Formula; Symmetry; System; Method; Remark; Result; expt.
Au6Ag; P4/mmm; -; PBEsol; -; phonon-limited resistivity at 300 K 5.2 μΩ cm; -
BaZn2GeAs; I4mm, #107; -; SevenNet-0 (machine-learned potential); -; "elastic constant C44 10.98 GPa; Poisson's ratio (Hill average) 0.388; longitudinal speed of sound in a polycrystal 3.295 km/s; transverse speed of sound in a polycrystal 1.411 km/s; elastic Debye temperature 166.5 K"; -
HfTaAg; P4/nmm; -; HSE03; -; calculated band gap 0.00 eV; -
Ca2Pd3Sb; R-3m, #166; -; HISS+SOC; -; calculated band gap 0.00 eV; -
GeSiO4; P2221, #17; -; r2SCAN; -; formation energy -2.40 eV/atom; -
HfPd; Pmma; -; HSE06; -; calculated band gap 0.00 eV; -
HfZr3O; Pm-3m, #221; -; sX-LDA; -; calculated band gap 0.00 eV; -
Fe6SbSi; P4/mmm, #123; -; r2SCAN; doubtful: it relaxed to a cell whose proportions differ from the given one's by over 8%; volume 12.5 Å³/atom; -
InGa4AsSb4; R3m, #160; -; PET-OMat-S (machine-learned potential); -; bulk modulus 44 GPa; -
Na2Li2BaP2; R-3m, #166; -; WC; -; lowest optical phonon at the zone centre (negative if imaginary) 84.75 cm⁻¹; -
rocksalt GaTe; -; biaxially strained by +1.5% in the (001) plane; optPBE-vdW; without LO-TO splitting; highest zone-center phonon frequency 90 cm-1; unstrained GaTe (monoclinic, C2/m): highest zone-centre phonon 283.8 cm⁻¹ (angle-resolved polarized Raman)
La2YSc; Pmmm, #47; -; AM05; doubtful: it relaxed to a cell whose proportions differ from the given one's by over 8%; formation energy 0.04 eV/atom; -